Computed values

At the r2SCAN+D4 level, BiAlO3 (space group R3m) (P = 2.5 GPa) shows a theoretical E_g of 2.96 eV.

According to HSE06@PBE, LiCaAlF6 (space group P-31c) (+0.75% (0001) biaxial strain) has a theoretical smallest direct gap of 10.16 eV. In experiments on unstrained LiCaAlF6 (P-31c), the band gap is 12.65 eV (single crystal, synchrotron VUV reflection and luminescence excitation spectra).

At the GGA-PBE level, TaSi3C2Ge2 (space group Cmm2) (P = 5 GPa) shows a N(E) within ~0.2 eV of E_F of 0.316 states/eV per atom.

According to PET-MAD-S 1.6 (machine-learned potential), ZrZn3 (space group Fm-3m) has a lowest zone-centre optic mode frequency (negative when imaginary) of 141.8 cm⁻¹.

At the GGA-PBEsol level, SiC (space group Cm) shows an atomic volume of 10.8 A^3/atom. When SiC (R3m) is measured, the volume is 10.36 Å³/atom (diffraction).

At the PBE0@PBE level, a 2D slab of Sn2S3Se shows a theoretical E_g of 2.52 eV.

At the r2SCAN+D3(BJ) level, MoSnSi (space group P3_212) shows a lowest zone-centre optic mode frequency (negative when imaginary) of 113.6 cm⁻¹.

According to GGA-PBEsol, CoNi3Si4 (space group Pmc2_1) ((001) in-plane biaxial strain of +2.4%, no out-of-plane cell relaxation) has a theoretical E_g of 0.00 eV.

According to GGA-PBE, LiCo3C (space group Pm-3m) (spins ferromagnetic) has a N(E) within ~0.2 eV of E_F of 1.010 states/eV per atom, a spin polarization around the Fermi energy of -80.40 % and a maximum local spin moment of 0.735 Bohr magnetons.

At the SevenNet-l3i5 (machine-learned potential) level, Ti3Nb3Al2C4 (space group P-3m1) shows a lowest zone-centre optic mode frequency (negative when imaginary) of 50.46 cm⁻¹.

According to r2SCAN meta-GGA, GeSi3 (space group P3m1) has a unit-cell parameter a of 3.866 Å, a c-axis length of 12.79 Å, a density of 3.149 g/cm3 and a ⟨d_NN⟩ of 2.371 Å.

At the rev-vdW-DF2 level, WMoSe2Te2 (space group Cm) (-1.2% uniaxial strain along [010]) shows an electron effective mass m* of 0.50 m_0.

According to HSE06@PBE, LiSbTe2 (space group R-3m) (-2% (0001) biaxial strain) has a theoretical E_g of 1.04 eV.

According to PBE+D3(BJ), HfPtSe4 (space group P-3m1) has a N(E) within ~0.2 eV of E_F of 0.131 states/eV per atom.

At the DFT-LDA level, Ta2Si2CGe3 (space group Cmm2) shows a ΔH_f of 0.20 eV per atom.

At the GGA-PBE level, WMoN2 (space group Pmm2) shows an atomic volume of 10.3 A^3/atom.